DFT results

At the GGA-PBEsol level, tetragonal BiMgSbO6 (P42nm) shows a volume of 12.1 Å³ per atom.
At the SCAN level, cubic Ga3AlAs4 (Pm-3m) shows a volume of 18.7 Å³ per atom.
At the GGA-PBEsol level, CdZnO2 (P4/mmm) shows a volume of 11.6 Å³ per atom.
At the PET-OMat-S+D3(BJ) (machine-learned potential) level, ScInSe3 (P3m1) shows a volume of 26.1 Å³ per atom.
At the PET-OMat-S (machine-learned potential) level, trigonal Ca6As3Br2Cl (P31m) shows a volume of 31.7 Å³ per atom.
At the GGA-PBEsol level, hexagonal Ge3C (P-6m2) shows a volume of 17.4 Å³ per atom.
According to MACE-MPA-0 (machine-learned potential), orthorhombic Na2SeO4 (Fddd) has a volume of 14.7 Å³ per atom. As measured, it has a volume of 13.94 Å³/atom (diffraction).
According to PBEsol+D3(BJ), tetragonal KRb2AsCl5F (I4mm) has a volume of 27.0 Å³ per atom.
According to GGA-PBEsol, MnP-type PtGe has a volume of 16.2 Å³ per atom. In the lab, it shows a volume of 16.08 Å³/atom (diffraction).
According to GGA-PBE, orthorhombic NbTiSi2 (Immm) has a volume of 15.3 Å³ per atom.
At the GGA-PBEsol level, SrCaBa2Zr4O12 (I4/mmm) shows a volume of 14.3 Å³ per atom.
At the SevenNet-0 (machine-learned potential) level, MgCd4HgS6 (Cm) shows a volume of 25.9 Å³ per atom.
At the PET-OMAD-S+D3(BJ) (machine-learned potential) level, monoclinic GaAl3O6 (Cm) shows a volume of 9.5 Å³ per atom.
At the PBE+D3(BJ) level, monoclinic Sb4S3Te3 (Cm) shows a volume of 27.6 Å³ per atom.
According to LDA, tetragonal Al3YN4 (I4/mmm) has a volume of 10.0 Å³ per atom.
At the GGA-PBEsol level, monoclinic SnGeSi2O8 (C2) shows a volume of 15.4 Å³ per atom.